Simulation summary

Calculations on KAsF6 (space group P-1) with r2SCAN+rVV10 yield a volume of 16.2 Å3/atom. In experiments on KAsF6 (R-3), the volume is 14.17 Å³/atom (291 K, diffraction).

With HSE06, we obtain for AgCdPS4 (space group I-4) a calculated VBM–CBM gap of 3.16 eV.

Calculations on Ba2NH (space group P-3m1) with r2SCANh yield a calculated E<sub>g</sub>^dir of 2.40 eV and a density ρ of 5.22 g cm⁻³.

With r2SCAN, we obtain for MgSnN2 (space group I-42d) a net magnetization of 0.00 μ_B/atom.

With PBEsol, we obtain for LiCoNbSe<sub>4</sub> (space group R3m) a calculated VBM–CBM gap of 0.00 eV.

With r2SCAN, we obtain for CsErZnTe<sub>3</sub> (space group Cmcm) (remark: 4f moments left out) a net magnetization of 0.00 μ_B/atom.

With PBEsol, we obtain for Ca5N (space group P-3m1) a room-temperature resistivity of 17.7 uOhm cm.

Calculations on SmO(OH) (space group R3m) with r2SCAN yield a density ρ of 5.48 g cm⁻³.

Calculations on PbYCuSe3 (space group Cmcm) with r2SCAN yield an average effective mass of the heavier carrier of 1.05 m0.

With HSE06, we obtain for RbMoO<sub>3</sub>F (space group P2) a calculated VBM–CBM gap of 4.63 eV.

With r2SCAN+rVV10, we obtain for Cs2SnICl5 (space group I4mm) a net magnetization of 0.00 μ_B/atom.

Calculations on CsSbO2 (space group C2/c) with G0W0 with spin-orbit coupling yield a calculated VBM–CBM gap of 4.39 eV.

Calculations on Na2TlAlS4 (space group I-4) with a calculation of effective masses (r2SCAN on HSE06's structure, without spin-orbit coupling) yield a splitting between the spin-up and spin-down valence band maxima of 0.00 eV.

Calculations on the yttrium iridium iodide Y3IrI3 (space group No. 11) with r2SCAN+rVV10 yield a net magnetization of 0.00 μ_B/atom.

Calculations on silver hexacyanoiridate (Ag<sub>3</sub>Ir(CN)<sub>6</sub>) (space group Im-3m) with r2SCAN yield a density ρ of 2.01 g cm⁻³, a formation energy ΔE<sub>cp</sub> relative to the most competing phases of 332 meV/atom and an atomisation energy per atom of 5.31 eV atom⁻¹.

With phonons alone in r2SCAN, at 300 K, we obtain for CsCl-type RhZn an electronic mean free path ℓ at T = 300 K calculated with r²SCAN of 17.2 nm.

With HSE06, we obtain for lanthanum borate (LaBO<sub>3</sub>) (space group R3m) a calculated E<sub>g</sub>^dir of 6.44 eV.

Calculations on TaNbSn (space group I4mm) with PBEsol, harmonic yield a maximum lattice vibrational frequency at the PBEsol level of 230 cm-1, a PBEsol minimum phonon frequency ω<sub>min</sub> (negative if imaginary, otherwise set to 0) of 0 cm-1, a lowest Γ-point optical phonon frequency (PBEsol, negative if imaginary) of 153 cm-1, an average Sn vibrational frequency (PBEsol) of 146 cm-1, a one-dimensional root mean square displacement of tin atoms at 298 K (PBEsol) of 0.066 Å and a one-dimensional root mean square displacement of tin atoms at 0 K (PBEsol) of 0.033 Å.

Calculations on ordered NaGa0.5Al0.5SiO4 (space group P21, no. 4) with r2SCAN yield a density ρ of 3.01 g cm⁻³, a formation energy ΔE<sub>cp</sub> relative to the most competing phases of 8 meV/atom and an atomisation energy per atom of 5.65 eV atom⁻¹.

With r2SCAN, of the electrons alone, at long wavelengths, we obtain for Na6ZnS4 (space group P63mc) a double refraction of 0.016 and an optical refractive index of 1.903.

Calculations on BaBeAs<sub>2</sub> (space group I4/mmm) with r2SCAN+rVV10 yield an energy width of the hyperbolic regime of 1.50 eV, a chroma C* of 6, a lightness L* of 56, an a* (CIE 1976 L*a*b*) of 5, a b* of -3 and a lowest plasma energy E<sub>p</sub> over electric-field directions of 0.13 eV.

Calculations on tetragonal KN3 (space group I4/mcm) with r2SCAN yield a volume of 16.3 Å3/atom. In the lab, it shows a volume of 16.62 Å³/atom (diffraction).

Calculations on titanium azide trichloride (Ti(N<sub>3</sub>)Cl<sub>3</sub>) (space group Cm) with r2SCAN+rVV10 (remark: without LO-TO splitting) yield a top zone-centre optical mode of 2208 cm-1.

With G0W0 with spin-orbit coupling, we obtain for K2SiTe3 (space group P-1) a calculated VBM–CBM gap of 2.63 eV.

Calculations on Na<sub>3</sub>TlCl<sub>4</sub> (space group Pm-3m) with r2SCAN yield an enthalpy of formation of -1.79 eV atom⁻¹.

Calculations on CaMgGa (space group Pnma) with r2SCAN yield a volume of 24.4 Å3/atom.

Calculations on Cs2Te (space group Pnma) with r2SCAN+rVV10 yield a net magnetization of 0.00 μ_B/atom.

With r2SCAN, we obtain for LiGeBr<sub>3</sub> (space group Pna2<sub>1</sub>) an enthalpy of formation of -1.00 eV atom⁻¹.

Calculations on Li<sub>3</sub>AgH (space group Pm-3m) with r2SCAN yield a density ρ of 3.35 g cm⁻³, a formation energy ΔE<sub>cp</sub> relative to the most competing phases of 77 meV/atom, an atomisation energy per atom of 2.18 eV atom⁻¹ and an electronic density of states at the Fermi level N(E<sub>F</sub>) of 0.28 per eV per atom.

Calculations on K<sub>2</sub>TiNiH<sub>6</sub> (space group P-3m1) (NSP calculation) with r2SCAN+rVV10 yield a volume of 13.8 Å3/atom.

Calculations on Ca<sub>2</sub>Ti<sub>3</sub>O<sub>8</sub> (space group C2/m) with r2SCAN yield a static k value of 44.9.

Calculations on LuHS (space group P4/nmm) with r2SCAN+D4 yield a density ρ of 8.13 g cm⁻³ and a formation energy ΔE<sub>cp</sub> relative to the most competing phases of 91 meV/atom.